DFT results

According to r²SCAN, orthorhombic LiBeH3 in C2221 has an energy of formation of -0.3 eV/atom.

According to r²SCAN, tetragonal CaB2C2 in P4/mbm has a density of 2.67 g/cm³, an energy above competing phases of 22 meV/atom and a states at Fermi level of 0.108 per eV per atom.

According to r2SCAN+rVV10, LiBa2O2Br in I4/mmm has a volume of 22 Å³/atom.

At the r2SCAN+rVV10 level, SrCdHf2S6 in P-31m shows a volume of 25 Å³/atom.

At the r²SCAN level, Ac2AgIn in P4/mmm shows a net moment of 0.0 μB/atom.

At the r2SCANh level, hexagonal CaCdO2 in P63/mmc shows a volume of 13 Å³/atom.

At the r²SCAN level, hexagonal dilithium carbonate in P63/mcm shows a calculated band gap of 4.5 eV. In experiments on Li2CO3 (C2/c), the optical gap is 7.5 eV (roughly, between 7.1 and 7.6 eV by the onset's assumed shape, at 295 K, by reflection electron energy loss spectroscopy).

At the r²SCAN level, K2NiO2 in I4/mmm shows a largest atomic moment of 1.29 μB, a magnetisation of 0.00 T and a lead of parallel spins over the best other order of -7.6 meV per magnetic atom.

At the PBE level, triclinic CsInSnS4 in P-1 shows a density of 3.86 g/cm³ and a cohesive energy of 3.38 eV/atom. Experimentally, CsInSnS4 (α, orthorhombic) has a density of 3.848 g/cm³ (calculated from X-ray cell).

According to r2SCAN+rVV10, monoclinic BiSiS3 in Pc has a density of 4.77 g/cm³ and a cohesive energy of 3.88 eV/atom.

At the PBEsol level, rhombohedral Lu2CTe in R-3m shows a calculated band gap of 0.0 eV.

At the r²SCAN level, orthorhombic YbBiO4 in Fddd shows a calculated band gap of 0.1 eV.

At the HSE06 level, SrAuSb in P63/mmc shows an energy of formation of -1.0 eV/atom.

According to r²SCAN, tetragonal Y3C4S in I4/mmm has a shear modulus of 36 GPa and a Young's modulus of 96 GPa.

At the PBE level, triclinic Be7Se2Br10 in P1 shows a volume of 27 Å³/atom.

According to r²SCAN, trigonal Mn2TeO6 in P312 has a net moment of 0.0 μB/atom.

At the r²SCAN level, hexagonal ScTa4N5 in P63/mmc shows a net moment of 0.0 μB/atom.

At the r2SCAN+U level, monoclinic NaFe(AsO4)(OH) in Cc shows an energy of formation of -1.7 eV/atom.

According to PBE, cubic GdMg3 in Pm-3m has a volume of 26 Å³/atom. When GdMg3 (Fm-3m) is measured, the volume is 24.41 Å³/atom (diffraction).

According to PBE, hexagonal SmPd2Al3 in P6/mmm has a density of 6.79 g/cm³, an energy above competing phases of -43 meV/atom and a states at Fermi level of 0.44 per eV per atom.

At the PBE level, Lu(CN2)Cl in Cccm shows an energy of formation of -1.1 eV/atom.

According to HSE06+D3, MnSbO4 in I41/a has a calculated band gap of 2.5 eV.

At the r2SCAN+rVV10 level, rhombohedral Tl2Pt3S4 in R-3m shows an energy of formation of -0.4 eV/atom.

At the PBEsol level, monoclinic Ti2Ge3O10 in Cm shows an energy of formation of -2.3 eV/atom.